First-principles data

* rock-salt SrTe (Fm-3m), +2% uniaxial strain parallel to [111]: DFT (PBE) V/N 38 Å3/atom
* Ge6SeTe5 (Cm), +2% biaxial strain in the (001) plane: SCAN V/N 27 Å3/atom
* BeLa (Pm-3m): DFT (PBEsol) V/N 22 Å3/atom
* IrAuCd4Al2 (R3m): DFT (PBE) V/N 20 Å3/atom
* Ag2CaGeO4 (I-42m), +0.8% uniaxial strain parallel to [100]: MACE-MPA-0 (machine-learned potential) V/N 16 Å3/atom
* trigonal Ge2Sb2Te5: optB88-vdW V/N 32 Å3/atom
* YCu3Te3 (R-3): SevenNet-0 (machine-learned potential) V/N 24 Å3/atom
* HfTiS4 (P-3m1): optB88-vdW V/N 21 Å3/atom
* D022 VPd3 (I4/mmm), -1.2% biaxial strain in the (001) plane: DFT (PBEsol) V/N 14 Å3/atom [measured: unstrained VPd3 (I4/mmm): volume 14.34 Å³/atom (diffraction)]
* CdS4Zn3 (P3m1): DFT (PBE) V/N 22 Å3/atom
* Cu6PtRh (P-6m2), (10-10) in-plane biaxial strain of +2%: DFT (PBE) V/N 13 Å3/atom
* Ge3S3Sb2Te3 (Cm), (100) in-plane biaxial strain of -1.5%: r2SCAN meta-GGA V/N 28 Å3/atom
* Al6TaTi (Cmmm), (001) in-plane biaxial strain of -3%: PET-MAD-S 1.6 (machine-learned potential) V/N 15 Å3/atom
* half-Heusler FeSbTa: WC V/N 17 Å3/atom
* orthorhombic CoTe2 (Pnnm): rev-vdW-DF2 V/N 22 Å3/atom [measured: volume 21.60 Å³/atom (diffraction)]
* NbRu6Ta (P4/mmm), (100) in-plane biaxial strain of -1.5%: DFT (PBEsol) V/N 14 Å3/atom
* B2 AgSc (Pm-3m): r2SCAN+rVV10 V/N 20 Å3/atom [measured: volume 19.86 Å³/atom (diffraction)]
* LaIr3Si2 (P6/mmm): DFT (PBE) V/N 17 Å3/atom
* GaB3N2P2 (Amm2): DFT (PBEsol) V/N 10 Å3/atom
* B2 AuMn (Pm-3m): DFT (PBEsol) (remark: not the ground state) V/N 16 Å3/atom
* CoNi2Cu (P2/m), -1.6% uniaxial strain along [010]: DFT (PBEsol) V/N 11 Å3/atom
* CsScSeTe (Fmmm): PET-OMAD-S (machine-learned potential) V/N 35 Å3/atom
* InAl2As3 (P3m1), -2% biaxial strain in the (0001) plane: GFN1-xTB (tight binding) V/N 23 Å3/atom
* Na2TaNbO6 (P4/mmm), -4.5% uniaxial strain along [100]: PET-OMat-S (machine-learned potential) V/N 12 Å3/atom
* Ag4PdNiSn2 (Pm), -2% biaxial strain in the (001) plane: MACE-MPA-0 (machine-learned potential) V/N 18 Å3/atom
* Ag2O3 (Fdd2), +1.6% uniaxial strain along [001]: PET-OMat-S+D3(BJ) (machine-learned potential) V/N 13 Å3/atom [measured: unstrained Ag2O3 (Fdd2): volume 12.36 Å³/atom (diffraction)]
* As6BGa5 (P3m1): GFN1-xTB (tight binding) V/N 22 Å3/atom
* TiSi3C4 (P3m1), at 1.5 GPa: DFT (PBEsol) V/N 11 Å3/atom
* In6P5Sb (Cm), +1% uniaxial strain parallel to [100]: DFT (PBEsol) V/N 27 Å3/atom
* Ge3LaRh (I4mm), (110) in-plane biaxial strain of +1.2%: DFT (PBEsol) V/N 20 Å3/atom
* cubic double perovskite O6Sr2WZn: PET-OMat-S (machine-learned potential) V/N 13 Å3/atom [measured: volume 12.59 Å³/atom (diffraction)]
* LaY (P-6m2): r2SCAN meta-GGA V/N 36 Å3/atom